Calculated properties

Task: estimate the PBE+D3 result for C15 Laves phase TaV2.
Answer: unit-cell parameter a 7.045 angstrom
Measurements on it find a = 7.16 Å (MgCu2 type, neutron diffraction).

Task: estimate the rVV10 result for orthorhombic SrH2.
Answer: unit-cell parameter a 6.340 angstrom, b lattice parameter 3.837 angstrom and lattice constant c 7.305 angstrom
When it is measured, a = 6.382, b = 3.874, c = 7.322 Å (powder X-ray diffraction, on the paper's own axes).

Task: estimate the r2SCAN0 result for cubic Cu3N.
Answer: unit-cell parameter a 3.797 angstrom
In experiments on it, a = 3.807 Å (ReO3 type).

Task: estimate the optB86b-vdW result for tetragonal Nb5Ge3.
Answer: unit-cell parameter a 10.167 angstrom and lattice constant c 5.129 angstrom
In experiments on Nb5Ge3 (I4/mcm), a = 10.14, c = 5.15 Å (W5Si3 type, phase composition given as NbGe0.54).

Q: What does BLYP give for Y2Mo4O15 (P2_1/c)?
A: The unit-cell parameter a is 7.213 angstrom, the b lattice parameter is 9.735 angstrom, the lattice constant c is 10.846 angstrom and the beta is 104.30 degrees.
Experimentally, it has a = 6.811, b = 9.583, c = 10.512 Å (monoclinic, single crystal, 293 K, single-crystal X-ray diffraction, on the paper's own axes).

Task: estimate the r2SCANh result for zircon-type YPO4.
Answer: unit-cell parameter a 6.892 angstrom and lattice constant c 6.012 angstrom
In experiments on YPO4 (I41/amd), a = 6.89, c = 6.04 Å (xenotime, natural mineral).

Q: What does r2SCAN+D3 give for L12 CrPt3 (Pm-3m)?
A: The unit-cell parameter a is 3.877 angstrom.
In the lab, CrPt3 (Pm-3m) shows a = 3.874 Å (quoted Cr-Cr distance along the cube edge).

Task: estimate the r2SCAN+D4 result for wurtzite ZnS (P6_3mc).
Answer: unit-cell parameter a 3.792 angstrom and lattice constant c 6.222 angstrom
Measurements on it find a = 3.81, c = 6.24 Å (wurtzite 2H).